Computed values

Q: What does HISS give for a neutral Al_Mg center (10-fold site) in BaMg8Al4 [I4/mmm] (52-atom cell)?
A: The DOS within ~0.4 eV of E_F is 0.325 states/eV per atom.

Q: What does DFT-r2SCAN give for Ta2W3Mo4 [P-3m1] (remark: doubtful)?
A: The DOS within ~0.2 eV of E_F is 0.344 states/eV per atom.

Task: estimate the DFT-r2SCAN result for PdNiSn4 [P4/mmm].
Answer: average volume per atom 21.4 Å³/atom

Q: What does DFT-PBEsol give for a Mn_Ta center in 211 MAX phase Ta2AlC (1 in 16)?
A: The DOS within ~0.4 eV of E_F is 0.362 states/eV per atom, the spin polarisation in the vicinity of the Fermi level is 5.98 %, the cell spin magnetic moment is 2.181 Bohr magnetons and the largest single-site spin moment (m_max) is 2.029 Bohr magnetons.

Q: What does DFT-PBEsol give for an Al_Si center in BaCaCu2Si2 [P-3m1] (1 in 8) (remark: doubtful)?
A: The DOS within ~0.4 eV of E_F is 0.605 states/eV per atom.

Task: estimate the DFT-r2SCAN result for a Ru_Ga center in L12 Fe3Ga (1 in 8).
Answer: lattice parameter a 3.654 Å, mean distance between the dopant and its 12 nearest neighbours 2.610 Å and ΔV/V (per-atom volumes) 1.124 %

Q: What does DFT-PBEsol give for Te substituting for Se (8-fold site) in CmSe2 [P4/nmm] (1 in 16)?
A: The lattice parameter a is 4.078 Å, the unit-cell edge length c is 8.325 Å, the mean distance between the dopant and its 8 nearest neighbours is 2.999 Å and the ΔV/V (per-atom volumes) is 1.639 %.

Task: estimate the HSE06@PBE result for a two-dimensional crystal of Ge2SSe [Pmc21] (1 layer).
Answer: conduction band minimum below the vacuum level 3.10 eV

Q: What does r²SCAN+SOC give for Ta2Al [I41/amd]?
A: The average volume per atom is 17.1 Å³/atom.

Task: estimate the DFT-r2SCAN result for a (110) slab of TaW5 [C2/m] (6.0 Å film).
Answer: DOS within ~0.2 eV of E_F 0.787 states/eV per atom

Task: estimate the HISS+SOC result for the (100) surface of CdHg2SeTe2 [Cmc21] (6.7 Å film).
Answer: VBM depth below vacuum 6.04 eV

Task: estimate the r²SCAN+rVV10 result for an In_Ge center in Sr3Ga3Ge2TaO14 [P321] (1 in 4).
Answer: calculated widest DOS gap near the Fermi level E_F 3.917 eV and calculated HOMO-LUMO gap 0.000 eV

Q: What does r²SCAN+rVV10 give for a neutral Ni vacancy (site 3 of 5) in VNi14Ge [P4/mmm] (32-atom cell, from the pure elements) (remark: doubtful)?
A: The ΔE_f is 1.89 eV.

Q: What does DFT-PBEsol give for a (001) slab of Ti2Te3 [C2/m] (17.3 Å film)?
A: The DOS within ~0.2 eV of E_F is 0.779 states/eV per atom.

Q: What does DFT-r2SCAN give for a neutral Al_Pt center in PtNi3Al4 [I4/mmm] (32-atom cell)?
A: The DOS within ~0.4 eV of E_F is 0.356 states/eV per atom.

Task: estimate the GAM result for Al substituting for In in CuAu-ordered CuInS2 [P-4m2] (1 in 8) (remark: doubtful: it includes the strain energy of another functional's geometry).
Answer: substitution energy E_sub -0.20 eV

Task: estimate the DFT-r2SCAN result for a neutral Y-on-Al antisite (14-fold site) in LaY4Al5 [P4/mmm] (40-atom cell).
Answer: DOS within ~0.4 eV of E_F 0.556 states/eV per atom

Task: estimate the DFT-HSE06 result for a (100) slab of MgCu2SiS4 [I-42m] (13.4 Å film).
Answer: calculated direct band gap 2.493 eV
Measurements on bulk MgCu2SiS4 (Pmn21) find a band gap of 3.2 eV (powder, UV/Vis/NIR diffuse reflectance).

Q: What does DFT-r2SCAN give for delafossite copper scandium oxide [R-3m]?
A: The single-crystal elastic constant C44 is 20.87 GPa, the VRH Poisson's ratio is 0.352, the longitudinal acoustic velocity (polycrystalline average) is 6.857 km/s, the speed of sound (shear waves, polycrystal) is 3.280 km/s and the θ_D from the mean sound velocity is 470.5 K.

Q: What does DFT-r2SCAN give for the (11-20) surface of BaOsF6 [R-3] (11.2 Å film)?
A: The conduction band minimum below the vacuum level is 5.21 eV.

Q: What does DFT-HSE06 give for Cr2Pd2C [R-3m]?
A: The calculated VBM–CBM gap is 0.00 eV.

Task: estimate the N12 result for a neutral V_In center (next to 3 Ag, 3 Au, 3 In and 2 Ni) in NiAuAgIn2 [P3m1] (30-atom cell).
Answer: DOS within ~0.4 eV of E_F 0.489 states/eV per atom

Q: What does DFT-r2SCAN give for a (100) slab of ScIn2AlN4 [I-4] (9.6 Å film)?
A: The mean distance to the closest neighbouring atom is 1.966 Å, the vertical distance between the film's topmost and bottommost nuclei is 9.069 Å and the minimum interatomic distance is 1.796 Å.

Q: What does DFT-HSE06 give for a (110) slab of Co2Pd3Ni4 [C2/m] (10.2 Å film)?
A: The calculated VBM–CBM gap is 0.00 eV.

Q: What does HSE12s give for a (10-10) slab of Ni6Ge2Si [P-62m] (22.2 Å film)?
A: The work function is 4.86 eV.

Task: estimate the DFT-r2SCAN result for Ta3Al [Cmcm].
Answer: average volume per atom 17.3 Å³/atom

Q: What does r²SCAN+rVV10 give for a neutral Y_Al center in Y3PdNiCuAl3 [P3] (27-atom cell)?
A: The DOS within ~0.4 eV of E_F is 0.607 states/eV per atom.

Q: What does DFT-HSE06 give for N substituting for S (next to 3 Mo) in WMoS2Te2 [R3m] (1 in 8) (remark: doubtful)?
A: The cell spin magnetic moment is 0.500 Bohr magnetons and the largest single-site spin moment (m_max) is 0.141 Bohr magnetons.

Task: estimate the DFT-HSE06 result for a neutral V_Al center (site 2 of 5) in InAl7N8 [Cm] (32-atom cell, from the pure elements).
Answer: ΔE_f 9.27 eV

Task: estimate the DFT-r2SCAN result for Sb substituting for Se (site 1 of 8) in a sheet of Hf3Ti2Se8Te2 (1 in 16).
Answer: lattice parameter a 3.727 Å, lattice constant b 16.29 Å, thickness t measured between outermost atomic centres 3.700 Å, mean distance between the dopant and its 3 nearest neighbours 2.791 Å and change in the in-plane area per atom -0.174 %

Q: What does r²SCAN+SOC give for a (110) slab of AgCu2Zn3 [P4/mmm] (8.0 Å film) (remark: doubtful)?
A: The DOS within ~0.2 eV of E_F is 0.380 states/eV per atom.

Task: estimate the DFT-HSE06 result for a neutral Mg_Ti center in MgTi2Pt2 [P4/mbm] (30-atom cell).
Answer: DOS within ~0.4 eV of E_F 0.465 states/eV per atom